Simulation summary

According to r2SCAN, tetragonal GaHfV (100) [P4/nmm, no. 129] (7.4 Å thin film) has a workfunction of 3.90 eV.
According to r2SCAN+rVV10, neutral Bi_Sb in cubic Ag4BiSb [F-43m, no. 216] (48 atoms per supercell) (remark: doubtful) has a density of states within about 0.4 eV of the Fermi energy of 0.390 states/eV per atom.
According to HSE06, cubic AgAuSb (110) [F-43m, no. 216] (4.5 Å thin film) (remark: doubtful) has a workfunction of 4.77 eV.
According to LDA, orthorhombic PtSrZn (010) [Pnma, no. 62] (8.9 Å thin film) (remark: doubtful) has a density of states within about 0.2 eV of the Fermi energy of 0.396 states/eV per atom.
According to HSE06, Pd_Sn in orthorhombic SrSnO3 (strontium tin oxide) [Imma, no. 74] (substitution level 1/6) has a computed maximum gap around the Fermi energy of 3.030 eV and a computed E_gap (HOMO-LUMO) of 3.030 eV. Experimentally, undoped SrSnO3 (Pnma) has a band gap of 3.93 eV.
According to optPBE-vdW, monoclinic ordered Mn2Ga0.5Al2.5 (100) [C2/m, no. 12] (17.7 Å thin film) has a density of states within about 0.2 eV of the Fermi energy of 0.742 states/eV per atom, a spin polarization ratio near the Fermi energy of -20.42 % and a highest spin moment of any atom of 3.418 Bohr magnetons.
At the HISS level, hexagonal CuKTe (11-20) [P-6m2, no. 187] (15.4 Å thin film) shows an E_vac − E_VBM of 4.49 eV.
According to PBEsol, orthorhombic As2Au5Sn [Immm, no. 71] has a formation energy from the elements of 0.08 eV/atom.
According to rVV10, orthorhombic ordered Ga0.5Al0.5As0.5Sb0.5 (010) [Pmm2, no. 25] (18.8 Å thin film) has an electron affinity of 4.19 eV.
According to LDA, SrRuP2O8 [C2/m] has a formation energy from the elements of -2.48 eV/atom.
At the WC level, trigonal Ag2In2MgSr (10-10) [P-3m1, no. 164] (12.3 Å thin film) shows a workfunction of 3.87 eV.
At the r2SCAN level, Ge_S in tetragonal PtS (platinous sulfide) [P4_2/m, no. 84] (substitution level 1/16) shows a cell parameter a of 6.449 Å, a c-axis length of 6.678 Å, a ⟨dNN⟩ (dopant site, 4-fold coordination) of 2.441 Å and a volume change per atom of 0.867 %.
According to HSE06, neutral v_Si (next to 3 Ir and 1 Si) in cubic Ir3Si7 [Im-3m, no. 229] (Ir-rich limit, 40-atom supercell) (remark: doubtful: it includes the strain energy of another functional's geometry) has a formation energy E_f of 1.77 eV.
At the rev-vdW-DF2 level, monoclinic Al3In3Se2Te4 [Cm, no. 8] shows an average volume per atom of 32.0 Å^3/atom.
According to r2SCAN, rhombohedral Au3In3Sb (0001) [R-3, no. 148] (11.2 Å thin film) has a workfunction of 4.26 eV.
At the r2SCAN level, tetragonal AgLaSb2 (100) [P4/nmm, no. 129] (6.6 Å thin film) shows a computed VBM–CBM gap of 0.00 eV. When bulk AgLaSb2 (P4/nmm) is measured, the band gap is 0 eV (a metal, no gap).
At the r2SCAN+SOC level, orthorhombic BrF2K3 (100) [Immm, no. 71] (12.8 Å thin film) shows an electron affinity of 0.88 eV.
At the HSE06 level, a (010)-oriented surface of orthorhombic BaSi (barium monosilicide) [Pnma, no. 62] (6.1 Å thin film) shows a computed VBM–CBM gap of 0.00 eV.
At the r2SCAN level, the (010) surface of Fe2P2O7 [C2/m] (4.0 Å film) shows an E_vac − E_VBM of 4.73 eV.
At the HSE06 level, rhombohedral ordered In0.25Al0.75As0.5Sb0.5 (11-20) [R3m, no. 160] (10.6 Å thin film) shows a computed minimum direct band gap of 1.632 eV.
According to MACE-MPA-0 (machine-learned potential), cubic Al4Co5Cu3Mn4 [P-43m, no. 215] has a Hill-averaged shear modulus GH of 68.04 GPa, an E_VRH of 178.0 GPa, a frequency of the highest optical mode at Γ in the computed cell of 317.3 1/cm, a ΔE_mix vs. Fm-3m MnCo2Al and Fm-3m MnCu2Al of 29.52 meV per atom, a νH of 0.308 and a longitudinal wave velocity of the polycrystalline aggregate of 5.947 km s⁻¹.
At the r2SCAN level, tetragonal NPdVZr2 [P4/mmm, no. 123] (remark: doubtful: the cells may be in different spin or electronic states, so their differences needn't come from the stated change) shows a density of states within about 0.4 eV of the Fermi energy of 0.819 states/eV per atom.
According to v2-sregTM, neutral v_Cu in cubic AgCu4Ti [F-43m, no. 216] (24 atoms per supercell) has a density of states within about 0.4 eV of the Fermi energy of 0.603 states/eV per atom.
At the N12 level, Te_Sb in trigonal ordered In0.5Al0.5As0.75Sb0.25 [P3m1, no. 156] (substitution level 1/4) (remark: doubtful) shows a substitution energy of 0.20 eV.